Calculated properties

Ba2ScNbSe6 (space group Fm-3m) by MACE-MPA-0 (machine-learned potential) (remark: without LO-TO splitting) -> ω_max(Γ) 235 cm-1
ZrSSe, freestanding sheet, both in-plane lattice constants changed by +0.5% by SevenNet-l3i5+D3(BJ) (machine-learned potential) (remark: without LO-TO splitting) -> ω_max(Γ) 339 cm-1
trigonal RbCsCl2 (space group P-3m1), +1% equibiaxial strain in (0001) by PBEsol (remark: without LO-TO splitting) -> ω_max(Γ) 141 cm-1
rhombohedral NbVLi2O6 (space group R3) by PET-OMat-S (machine-learned potential) (remark: without LO-TO splitting) -> ω_max(Γ) 861 cm-1
orthorhombic AlInPSb (space group Pmm2), under uniaxial strain of -2% in the [001] direction by PET-OMAD-S+D3(BJ) (machine-learned potential) (remark: without LO-TO splitting) -> ω_max(Γ) 396 cm-1
α-quartz BeF2 (space group P3_121) by PBE (remark: without LO-TO splitting) -> ω_max(Γ) 840 cm-1
rhombohedral MoWHfC2 (space group R3m) by PET-OMat-S (machine-learned potential) (remark: without LO-TO splitting) -> ω_max(Γ) 617 cm-1
zinc-blende CdS, at 4 GPa by PBEsol (remark: without LO-TO splitting) -> ω_max(Γ) 258 cm-1 [experiment: CdS (F-43m): highest zone-centre phonon 246 cm⁻¹ (film, 4.1 nm, 100 K, in situ resonant Raman)]
tetragonal HfSiO4 (space group I4_1/a), cell parameters taken from HfGeO4 by PBEsol (remark: without LO-TO splitting) -> ω_max(Γ) 798 cm-1 [experiment: unstrained HfSiO4 (I41/amd): highest zone-centre phonon 1022 cm⁻¹ (powder, Raman spectroscopy)]
cubic perovskite TiSrO3, at 3 GPa by PBEsol (remark: without LO-TO splitting) -> ω_max(Γ) 551 cm-1 [experiment: TiSrO3 (cubic perovskite, Pm-3m) at ambient pressure: highest zone-centre phonon 546 cm⁻¹ (earlier experimental reports)]
trigonal Bi2Mg2Ca (space group P-3m1), +1% equibiaxial strain in (0001) by PBEsol (remark: without LO-TO splitting) -> ω_max(Γ) 231 cm-1
cubic SnLi2Pb (space group Fm-3m), under +3% shear between [110] and [001] by MACE-MPA-0 (machine-learned potential) (remark: without LO-TO splitting) -> ω_max(Γ) 264 cm-1
HgPbSSe (space group P3m1) by PET-OMAD-S (machine-learned potential) (remark: without LO-TO splitting) -> ω_max(Γ) 240 cm-1
hexagonal Al6RhCo (space group P-6m2) by PET-OMat-S (machine-learned potential) (remark: without LO-TO splitting) -> ω_max(Γ) 395 cm-1
hexagonal La2O2S (space group P-3m1), +1.2% biaxial strain in the (11-20) plane by PBEsol (remark: without LO-TO splitting) -> ω_max(Γ) 396 cm-1
C15 TiCo2 (space group Fd-3m) by r²SCAN (remark: without LO-TO splitting) -> ω_max(Γ) 383 cm-1
Zr3Si3N8 (space group R-3m) by PET-OMat-S (machine-learned potential) (remark: without LO-TO splitting) -> ω_max(Γ) 857 cm-1
SnHfO4 (space group Cmmm), on the lattice of SnGeO4 by PBE (remark: without LO-TO splitting) -> ω_max(Γ) 904 cm-1
hcp Cd, -4.5% biaxial (10-10) strain at constant perpendicular cell length by CHGNet 0.3.0 (machine-learned potential) (remark: without LO-TO splitting) -> ω_max(Γ) 75 cm-1
tetragonal SnPbRb2I6 (space group P4/mmm), cell parameters taken from Cs2PbSnI6 by PBE (remark: without LO-TO splitting) -> ω_max(Γ) 108 cm-1
TiTaCo6 (space group P4/mmm) by MACE-MPA-0 (machine-learned potential) (remark: without LO-TO splitting) -> ω_max(Γ) 272 cm-1
cubic Ta3HfC4 (space group Pm-3m) by PET-OMat-S (machine-learned potential) (remark: without LO-TO splitting) -> ω_max(Γ) 631 cm-1
cubic VTiLa2O6 (space group Fm-3m) by MACE-MPA-0 (machine-learned potential) (remark: without LO-TO splitting) -> ω_max(Γ) 692 cm-1
orthorhombic Pt3SnS4 (space group Pmmm) by PET-OMAD-S (machine-learned potential) (remark: without LO-TO splitting) -> ω_max(Γ) 447 cm-1